DFT results

r2SCAN gives Cu2InGaS4 (I-4) a computed VBM–CBM gap of 0.79 eV.

r2SCAN+rVV10 predicts that TaPt (P4/mmm) has a computed VBM–CBM gap of 0.00 eV. Experiment gives TaPt (phase not stated) a band gap of 0 eV (a metal, no gap).

PBEsol gives O6 Pb1 Sc2 Sn1 (No. 146) (remark: without LO-TO splitting) an ω_max(Γ) of 654 cm-1.

HSE06 gives La1 O3 Y1 (No. 164) ([0001] axis strained uniaxially by +2%) a computed VBM–CBM gap of 5.54 eV.

sX-LDA gives gamma-Si3N4 (Fd-3m) a computed min. direct gap of 4.612 eV. When it is measured, the band gap is 4.8 eV (cubic spinel, powder, soft X-ray absorption and emission spectroscopy).

r2SCAN predicts that Cs2 F4 Nb1 (No. 139) has a D_calc of 5.162 g cm⁻³, an average distance from each atom to its closest neighbor of 2.427 Å, an a of 4.337 Å, a length of lattice vector c of 14.87 Å and a mean Nb-site bond distance (CN = 6) of 2.182 Å.

rev-vdW-DF2 gives TiMo3CN3 (P3m1) (remark: doubtful: the average over energy may be far from the value at the Fermi level itself, and can even change the other way) a density of states within about 0.2 eV of the Fermi energy of 0.428 states/eV per atom.

r2SCAN gives MgHgZn2TeSe3 (Cm) a mean atomic volume of 26.6 A^3/atom.

r2SCAN gives HfTaB4 (Pmmm) a D_calc of 11.78 g cm⁻³, an average distance from each atom to its closest neighbor of 2.013 Å, an a of 3.108 Å, a b of 3.388 Å, a length of lattice vector c of 5.391 Å and a mean Ta-site bond distance (CN = 12) of 2.463 Å.

r2SCAN+D3(BJ)-ATM predicts that Al3 As3 Ga2 N1 P1 (No. 8) has a hole conductivity effective mass (directional harmonic mean) of 0.403 m₀ and a ΔE_mix vs. Cm Ga5NPAs3 and Cm Al5NPAs3 of 45.29 meV/atom.

PBEsol gives Al2 V2 Zr1 (No. 127) a bulk modulus B of 138 GPa.

OFR2 predicts that ZrRhNiCu (Pmmm) has a density of states within about 0.2 eV of the Fermi energy of 0.321 states/eV per atom and an average v_F of 2.857 10⁵ m/s.